TiPtSi [F-43m]
functional: DFT (PBEsol)
atomic volume: 16.6 Å3/atom

Au2GeSSe2 [Imm2]
functional: DFT (PBEsol)
atomic volume: 23.4 Å3/atom

BaCaBi2O4I2 [Amm2]
functional: DFT (PBEsol)
atomic volume: 22.8 Å3/atom

Mg3BN3 [P4/mmm]
functional: MACE-MPA-0 (machine-learned potential)
atomic volume: 10.9 Å3/atom
lab value: Mg3BN3 (P63/mmc): volume = 12.46 Å³/atom (diffraction)

MgTe [P42/mnm], at 1.5 GPa
functional: DFT-LDA
atomic volume: 32.4 Å3/atom
lab value: MgTe (P63mc) at ambient pressure: volume = 33.00 Å³/atom (diffraction)

Mg5ZnO6 [P4/mmm], +1% (001) biaxial strain
functional: DFT (PBEsol)
atomic volume: 9.5 Å3/atom

Pb2Sn2SeTe3 [R3m], -1% (0001) biaxial strain
functional: r2SCAN+SOC
atomic volume: 32.4 Å3/atom

KRb3Sr4Bi2As2 [Imm2]
functional: HSE06 hybrid DFT
atomic volume: 43.8 Å3/atom